monoclinic diarsenic triselenide in C2/m, no. 12 / PBE+D3(BJ) / formation energy -0.13 eV/atom; vs observed: As2Se3 (P21/c): formation enthalpy = -85.9 kJ/mol (at 298 K, by fluorine combustion calorimetry)
monoclinic ordered SnGe0.5Si0.5CN4 in Pm, no. 6 / LAK (remark: doubtful: it includes the strain energy of another functional's geometry) / energy of mixing from Sn2GeSi3N8 and Sn2GeC3N8 in the Pm structure 7.334 meV/atom
cubic titanium(IV) oxide in Fd-3m, no. 227, Ge on the Ti site (GeTi), on 1 of 8 sublattice sites / GFN1-xTB (tight binding) / calculated widest gap near the Fermi level 3.195 eV / calculated gap between filled and empty levels 3.195 eV; vs observed: undoped TiO2 (anatase, I41/amd): band gap = 3.23 eV
rhombohedral ReSTe in R3m, no. 160, 2D sheet, number of layers: 1 / PBE+D3(BJ) / formation energy 0.03 eV/atom
monoclinic AlB3N2P2 in Cm, no. 8, (010) surface plane, 7.6 Å thick / rSCAN / electron affinity 4.01 eV
tetragonal Li2CuVS4 in P-42m, no. 111 / DFT (PBEsol) / density 2.282 g/cm³ / mean distance to the nearest neighbour 2.254 Å / lattice constant a 5.935 Å / lattice constant c 5.302 Å / mean distance from Cu to its 4 nearest neighbours 2.274 Å / mean distance from Li to its 4 nearest neighbours 2.457 Å
hexagonal NaBaP in P-62m, no. 189 / DFT (PBEsol) / density 3.854 g/cm³ / mean distance to the nearest neighbour 3.088 Å / lattice constant a 7.853 Å / lattice constant c 4.630 Å / mean distance from Ba to its 11 nearest neighbours 3.474 Å; vs observed: a = 7.94, c = 4.676 Å (diffraction)
cubic caesium lithium molybdate in F-43m, no. 216, Co on the Li site (CoLi), on 1 of 4 sublattice sites / HSE06 hybrid DFT / calculated gap between filled and empty levels 0.000 eV / net spin moment of the cell 2 μB / largest spin moment on one atom 2.354 μB
tetragonal ThSbTe in P4/nmm, no. 129, neutral Th vacancy (VTh), supercell of 24 atoms / r2SCAN meta-GGA / density of states within about 0.4 eV of the Fermi level 0.243 states/eV per atom
rhombohedral ordered In0.8Ga0.2P0.6Sb0.4 in R3m, no. 160 / DFT (PBEsol) / elastic constant C44 23.15 GPa / Poisson's ratio (Hill average) 0.307 / Vickers hardness (empirical estimate) 3.655 GPa / longitudinal speed of sound in a polycrystal 4.101 km/s / transverse speed of sound in a polycrystal 2.165 km/s / elastic Debye temperature 237.8 K
NbWO4, (100) thin film, film thickness ca. 10 Å, Miller indices {110} in the underlying tetragonal lattice, Se substitution at the outermost O positions / DFT (PBEsol) / mean distance to the nearest neighbour 2.055 Å / height between the outermost atoms 11.61 Å / distance from a replaced site to the nearest atom of the rest of the film 2.610 Å
orthorhombic Ag11CuSn4 in Fmm2, no. 42, Ga on the Sn site (GaSn) (site 1 of 2), on 1 of 8 sublattice sites / DFT (PBE) / lattice constant a 9.597 Å / lattice constant b 12.01 Å / lattice constant c 10.46 Å / mean distance from the doped site to its 12 nearest neighbours 2.945 Å / change in volume per atom -1.185 %